Simulation summary

formula  symmetry  case  lab value  functional  remark  V/N [A^3/atom]
cubic Mn₆FeGaC₂  Fm3̄m  -  -  r²SCAN  doubtful  12
Na3InCl6  R3  at 3 GPa  -  LDA  -  21
monoclinic ordered HfZr₀.₂₅Ti₀.₇₅O  Cm  ε_biax = -0.8% in the (010) plane  -  r²SCAN  -  14
monoclinic C₂H₈N₆NiS₂  P2₁/c  under 1 GPa pressure  C2H8N6NiS2 (P21/c) at ambient pressure: volume = 10.35 Å³/atom (293 K, diffraction)  rVV10  -  10
TaCu5  P4/mmm  -  -  r²SCAN  -  13
orthorhombic Hf₃PbO  Cmcm  ε_biax = -3% in the (010) plane  -  PET-OMAD-S (machine-learned potential)  -  17
Fe8S4TeSe3  I4mm  +3.6% uniaxial strain along [100]  -  r²SCAN+D3(BJ)  -  18
cubic STO  -  -  volume = 11.85 Å³/atom (diffraction)  mBEEF  -  12